Calculated properties

crystal	symmetry	case	experiment	theory	remark	result
U2CoPtGa	Pmc21	-	-	r2SCAN	-	DOS near EF (about ±0.2 eV) 1.148 states/eV per atom; near-EF spin polarization 28.99 %; maximum spin magnetic moment on a single atom 1.709 μB
Pb4CaTe5	R-3m	-	-	SevenNet-l3i5 (machine-learned potential)	-	bulk modulus B0 36 GPa
Hf3ZrO8	I-42m	+1% biaxial strain in the (001) plane	-	LDA	-	computed band gap 4.12 eV
SrZn2O3	Immm	-	-	BLYP	doubtful: it includes the strain energy of another functional's geometry	formation enthalpy -1.86 eV per atom
PdPtFeTe6	P312	-	-	HSEsol	-	computed band gap 0.00 eV
CuGeO3	P21/c	-	CuGeO3 (Pmma): volume = 11.95 Å³/atom (diffraction)	PET-OMAD-S (machine-learned potential)	-	volume 10.3 Å³/atom
c-BN	-	+2% biaxial strain in the (111) plane	unstrained BN (F-43m): volume = 5.91 Å³/atom (diffraction)	PET-OMat-S (machine-learned potential)	-	volume 6.2 Å³/atom
CsKMgPb	Ama2	-	-	PET-OMAD-S (machine-learned potential)	-	volume 43.1 Å³/atom